Computed values

PBEsol predicts that Cu3In2AlO6 in No. 164 has an average electron effective mass of 0.55 mₑ.

PBEsol predicts that V2SeS in No. 12 (-0.75% uniaxial strain along [010]) has a length of lattice vector a of 13.51 angstrom, a b lattice parameter of 3.187 angstrom, a c-axis length of 5.707 angstrom, a calculated density of 6.328 g cm⁻³, a ⟨d_NN⟩ of 2.357 angstrom and a minimum distance from V to its nearest neighbors of 2.282 angstrom.

MACE-MPA-0 (machine-learned potential) predicts that GaSbPAs in No. 160 (remark: without LO-TO splitting) has a highest phonon wavenumber at q = 0 (without LO–TO splitting) of 299 1/cm.

LDA predicts that SnZnSSe in No. 187 (at 4 GPa) (remark: doubtful: the gap is so narrow that the bands may be crossed or inverted) has a calculated energy band gap of 0.1 eV.

r2SCAN predicts that PbCdSeTe in R3m has an average electron effective mass of 0.18 mₑ.

MACE-MPA-0 (machine-learned potential) gives Ni2MgGe in Fm-3m (on the lattice of Ni2MgSn) a C11 of 76.35 GPa, a C12 of 55.18 GPa and a C44 of -30.54 GPa.

In the lab, unstrained CaTiO3 (Pnma) shows a volume of 11.17 Å³/atom (diffraction). SevenNet-l3i5 (machine-learned potential) predicts that orthorhombic calcium titanate (+1% biaxial strain in the (001) plane) has a volume per atom of 12 Å³ per atom.

LDA predicts that a two-dimensional (2D) nanosheet of niobium diselenide (NbSe2) (+0.5% biaxial strain in its plane) (remark: without LO-TO splitting) has a highest phonon wavenumber at q = 0 (without LO–TO splitting) of 292 1/cm.